Computed values

Cu2BeSnTe4 (space group I-4) was studied in hybrid DFT (HSE06), where its calculated smallest direct gap equals 0.99 eV.

Within hybrid DFT (HSE06), osmium disulfide (space group Pnnm, no. 58) is found to have a calculated smallest direct gap of 1.13 eV.

cadmium cyanamide (space group P6_3/mmc, no. 194) was studied in hybrid DFT (HSE06), where its calculated smallest direct gap equals 3.52 eV and its calculated Eg (with SOC) equals 3.50 eV.

NaLa2BiSeS (space group R3m) was studied in hybrid DFT (HSE06), where its calculated smallest direct gap equals 1.68 eV.

Na12Si3N8 (space group C2, no. 5) was studied in hybrid DFT (HSE06), where its calculated smallest direct gap equals 1.70 eV.

ZnMoN2 (space group P6_3mc, no. 186) was studied in hybrid DFT (HSE06), where its calculated smallest direct gap equals 2.07 eV.

Within hybrid DFT (HSE06), KGaAs4 (space group Pnma) is found to have a calculated smallest direct gap of 0.87 eV.

cerium(IV) germanate (space group I4_1/a, no. 88) was studied in hybrid DFT (HSE06), where its calculated smallest direct gap equals 3.43 eV, its calculated Eg (with SOC) equals 3.29 eV, its mass density equals 6.45 g/cc and its signed distance to the hull of all other phases (positive above) equals 19 meV atom⁻¹.

Within hybrid DFT (HSE06), Lu3Al2B3O12 (space group Ia-3d, no. 230) is found to have a calculated smallest direct gap of 4.95 eV and a calculated Eg (with SOC) of 4.92 eV.

Experimentally, PbCO3 (Pnma) has a band gap of 4.4 eV. lead carbonate (space group R32, no. 155) was studied in hybrid DFT (HSE06), where its calculated smallest direct gap equals 5.09 eV.

Within hybrid DFT (HSE06), RbTlAl2O4 (space group Pmn21) is found to have a calculated smallest direct gap of 5.28 eV.

CsIn3S5 (space group P2_1/c, no. 14) was studied in hybrid DFT (HSE06), where its calculated smallest direct gap equals 3.04 eV.

LiMgCr(PO4)2 (space group Cm, no. 8) was studied in r2SCAN+U, where its calculated smallest direct gap equals 3.23 eV.

Lu3Au3Bi4 (space group I-43d, no. 220) was studied in hybrid DFT (HSE06), where its calculated smallest direct gap equals 0.82 eV and its calculated Eg (with SOC) equals 0.37 eV.

Within hybrid DFT (HSE06), Pr3HfAs2F7 (space group P-3, no. 147) (remark: 4f levels left out) is found to have a calculated smallest direct gap of 1.35 eV.

In experiments on Bi2Ti2O7 (pyrochlore, Fd-3m), the band gap is 2.8 eV (approximate). Within r2SCANh, bismuth pyrotitanate (space group Ima2, no. 46) is found to have a calculated smallest direct gap of 3.80 eV, a calculated Eg (with SOC) of 3.42 eV, a mass density of 7.31 g/cc and a signed distance to the hull of all other phases (positive above) of 19 meV atom⁻¹.

In experiments on SrTiO3 (Pm-3m), the smallest direct gap is 3.77 eV (cubic perovskite, single crystal, 300 K, spectroscopic ellipsometry). cubic STO was studied in hybrid DFT (HSE06), where its calculated smallest direct gap equals 3.71 eV.

Ag2PdO3 (space group R32, no. 155) was studied in hybrid DFT (HSE06), where its calculated smallest direct gap equals 1.49 eV.

Within hybrid DFT (HSE06), BiGeTe3 (space group R-3, no. 148) is found to have a calculated smallest direct gap of 1.21 eV, a mass density of 6.05 g/cc and a signed distance to the hull of all other phases (positive above) of -31 meV atom⁻¹.

Tl2SmCl5 (space group Pnma) was studied in hybrid DFT (HSE06) (remark: 4f levels left out), where its calculated smallest direct gap equals 4.41 eV and its calculated Eg (with SOC) equals 4.12 eV.

In experiments on HfO2 (phase not stated), the smallest direct gap is 5.9 eV and the density is 10.2 g/cm³. Within PBE0, hafnia (space group I4/m, no. 87) is found to have a calculated smallest direct gap of 7.04 eV, a mass density of 6.88 g/cc and a signed distance to the hull of all other phases (positive above) of 218 meV atom⁻¹.

Na4WO5 (space group P-1) was studied in r2SCAN+U, where its calculated smallest direct gap equals 4.07 eV.

Within hybrid DFT (HSE06), LiMgAuAl2O5 (space group P2_1/m, no. 11) is found to have a calculated smallest direct gap of 2.54 eV and a calculated Eg (with SOC) of 2.39 eV.

Within hybrid DFT (HSE06), KSmO2 (space group P63/mmc) (remark: 4f levels left out) is found to have a calculated smallest direct gap of 5.48 eV.

Ag2NiTeO5 (space group P-1, no. 2) was studied in r2SCAN+U, where its calculated smallest direct gap equals 0.75 eV.

Within hybrid DFT (HSE06), Be2SiS4 (space group I-42m, no. 121) is found to have a calculated smallest direct gap of 3.82 eV, a mass density of 2.43 g/cc and a signed distance to the hull of all other phases (positive above) of 61 meV atom⁻¹.

Within DFT (r2SCAN), Lu5In5Te8Se2 (space group R-3m, no. 166) is found to have a calculated smallest direct gap of 1.26 eV.

Within DFT (r2SCAN), HgBe4I10 (space group I-4, no. 82) is found to have a calculated smallest direct gap of 2.87 eV.

Within DFT (r2SCAN), GaGe2As (space group R3m, no. 160) is found to have a calculated smallest direct gap of 0.62 eV.

Within r2SCAN+U, rhodium vanadate (space group Pnc2, no. 30) (ISPIN = 1) is found to have a calculated smallest direct gap of 0.66 eV.

Within r2SCANh, Li3Ta3OS2F12 (space group Cc, no. 9) is found to have a calculated smallest direct gap of 4.36 eV, a calculated Eg (with SOC) of 4.19 eV, a mass density of 4.09 g/cc and a signed distance to the hull of all other phases (positive above) of 54 meV atom⁻¹.

Measurements on ThGeO4 (I41/amd) find a density of 7.08 g/cm³ (zircon (β), directly measured density). zircon thorium germanate was studied in hybrid DFT (HSE06), where its calculated smallest direct gap equals 6.01 eV, its mass density equals 7.13 g/cc and its signed distance to the hull of all other phases (positive above) equals -33 meV atom⁻¹.